AlBN₂ (No. 51) (3 GPa) was studied in rev-vdW-DF2, where its volume equals 10.7 Å³ per atom.
Within GGA-PBE, fluorite-type cobalt disilicide (biaxially strained by -3% in the (001) plane) is found to have a volume of 12.6 Å³ per atom. In experiments on unstrained CoSi2 (Fm-3m), the volume is 12.87 Å³/atom (diffraction).
Within GGA-PBEsol, N₆Ta₅ (No. 193) (biaxially strained by +3% in the (101̄0) plane) is found to have a volume of 11.4 Å³ per atom. When unstrained N6Ta5 (P63/mcm) is measured, the volume is 10.92 Å³/atom (diffraction).
cubic perovskite O₃SrV (ferromagnetic) was studied in GGA-PBE, where its volume equals 11.5 Å³ per atom. Experiment gives O3SrV (Pm-3m) a volume of 11.35 Å³/atom (diffraction).
Within rev-vdW-DF2, CN₅Nb₃Ta₃ (No. 99) is found to have a volume of 10.9 Å³ per atom.
Within EAM (force field), Ni₆TaW (No. 187) (biaxially strained by -0.8% in the (0001) plane) is found to have a volume of 11.7 Å³ per atom.
InN₅Sc₄ (No. 166) (biaxially strained by +2% in the (0001) plane) was studied in PET-OMat-S (machine-learned potential), where its volume equals 12.2 Å³ per atom.
Within LDA, S₄SeSn₅ (No. 71) is found to have a volume of 23.6 Å³ per atom.
GeTlZn (No. 186) was studied in GGA-PBEsol, where its volume equals 24.3 Å³ per atom.
LiCaSnNbO6 (F-43m) was studied in GGA-PBEsol, where its volume equals 12.6 Å³ per atom.
Within PBE+D3(BJ), rock salt boron phosphide is found to have a volume of 9.7 Å³ per atom. In the lab, BP (F-43m) shows a volume of 11.68 Å³/atom (diffraction).
Within GGA-PBEsol, InO₆Sc₃ (No. 8) (biaxially strained by +2.4% in the (010) plane) is found to have a volume of 12.7 Å³ per atom.